Simulation summary

Q: What does r2SCAN, against HSE06's band edges give for Co on Ca's site in CaZnGeO4 [Pnma]?
A: The defect's donor level, below the conduction-band bottom is 2.64 eV and the depth of Co's deepest level is 1.79 eV.

Q: What does r²SCAN give for the (01-11) surface of LiMgScNb6O11 [P3m1] (remark: may be polar)?
A: The surface energy is 1.49 J/m².

Task: estimate the r2SCANh result for Sr16Ca7AlW7SbO48 [P1].
Answer: volume 13.5 Å³ per atom

Task: estimate the r²SCAN result for TiMoN2 [Imm2].
Answer: net magnetic moment 0.00 μB per atom

Task: estimate the r²SCAN result for the (011) surface of La2Ru [Pnma].
Answer: work function 2.46 eV

Q: What does DD-r2SCANH give for (CO2)(PF5)2 [R-3m]?
A: The excess of the least direct gap over the band gap by DD-r2SCANH is 0.00 eV.

Task: estimate the r2SCAN+rVV10 result for SrAgSeF [P4/nmm].
Answer: bulk modulus 63 GPa

Q: What does r²SCAN give for Ni3RhTe2 [P4mm]?
A: The density is 9.61 g/cm³, the energy above competing phases is 222 meV/atom, the cohesive energy is 4.01 eV/atom and the states at Fermi level is 0.91 per eV per atom.

In the lab, Ag2CdSiS4 (Pmn21) shows a band gap of 2.56 eV (powder, diffuse reflectance).
Task: estimate the HSE result for wurtz-stannite Ag2CdSiS4.
Answer: calculated least direct gap 2.24 eV and calculated band gap with spin-orbit coupling 2.23 eV

As measured, MgO (Fm-3m) has a band gap of 7.8 eV (direct).
Task: estimate the HSE result for MgO.
Answer: calculated least direct gap 6.54 eV

Task: estimate the r²SCAN result for FeB3 [P21/m].
Answer: bulk modulus 284 GPa

Task: estimate the HSE result for Bi12RuO20 [I23].
Answer: calculated least direct gap 2.08 eV and calculated band gap with spin-orbit coupling 1.76 eV

Q: What does r²SCAN give for the (001) surface of AlNbTe [P4/nmm]?
A: The work function is 4.55 eV.

Task: estimate the r²SCAN result for Gd4Y12O23 [P1].
Answer: bulk modulus 140 GPa

Task: estimate the HSE result for Ba2Y2O5 [C2/m].
Answer: calculated least direct gap 4.52 eV and calculated band gap with spin-orbit coupling 4.35 eV

Q: What does DD-RSH-CAM with spin-orbit coupling give for K3NbTeS3 [Pm]?
A: The calculated excess of the least direct gap over the band gap by DD-RSH-CAM is 0.00 eV.

Task: estimate the the study of a defect (r2SCAN+rVV10, against HSE06's band edges) result for As on Se's site in epsilon-InSe [P-6m2].
Answer: defect's formation energy in mid-gap, under the growth that favours it 0.78 eV

Task: estimate the r²SCAN result for Y5AgBi3 [P63/mcm].
Answer: volume 27.3 Å³ per atom

Task: estimate the HSE result for Ba2Sr2Ca2H7Cl4F [Pccm].
Answer: calculated band gap 2.78 eV

Task: estimate the r2SCAN+rVV10 result for the (010) surface of AgSnF6 [P-1].
Answer: semilocal ionisation energy 9.14 eV and semilocal electron affinity 8.14 eV

Q: What does r²SCAN give for the (112) facet of Hf4GaGe [I422]?
A: The surface energy is 2.07 J/m².

Task: estimate the r²SCAN result for the (0001) surface of CsPa3O2N4 [P-3m1] (remark: may be polar).
Answer: surface energy 0.95 J/m²

Q: What does the study of adsorption in HSE06 (starting from r2SCAN's structures) give for the (111) facet of Lu2ZnSe4 [Fd-3m] (slab: large)?
A: The adsorption energy of CO by HSE06 is -0.63 eV.

Task: estimate the r2SCAN+rVV10 result for the (001) facet of BaAg2GeS4 [I222].
Answer: surface energy 0.50 J/m²

Task: estimate the r²SCAN result for the (201) surface of Fe4B [P-421c].
Answer: work function 3.99 eV

In experiments on Bi4Ge3O12 (I-43d), the band gap is 4.1 eV (eulytite, 298 K, approximate).
Task: estimate the HSE result for BGO (Bi4Ge3O12).
Answer: calculated least direct gap 5.01 eV

In the lab, ThOS (P4/nmm) shows a volume of 17.66 Å³/atom (diffraction).
Task: estimate the r2SCAN+rVV10 result for ThOS [P213].
Answer: volume 20.1 Å³ per atom

Task: estimate the HSE result for Al2(CO3)3 [P63/m].
Answer: calculated band gap 7.29 eV

Q: What does r²SCAN give for Ca4As2Se [I-42d]?
A: The formation energy is -1.65 eV per atom.

Q: What does r2SCAN+U give for the (001) facet of VSi2O6 [C2] (on: anion)?
A: The adsorption energy of H on an anion is -0.45 eV.

Task: estimate the r²SCAN result for AgVMoTeO8 [P-1].
Answer: volume 15.6 Å³ per atom

Q: What does G0W0 from r2SCAN (with r2SCAN's spin-orbit coupling added) give for Be2GeSiN4 [Pc]?
A: The calculated least direct gap by G0W0 with spin-orbit coupling is 6.72 eV and the calculated excess of the least direct gap over the band gap by G0W0 with spin-orbit coupling is 0.00 eV.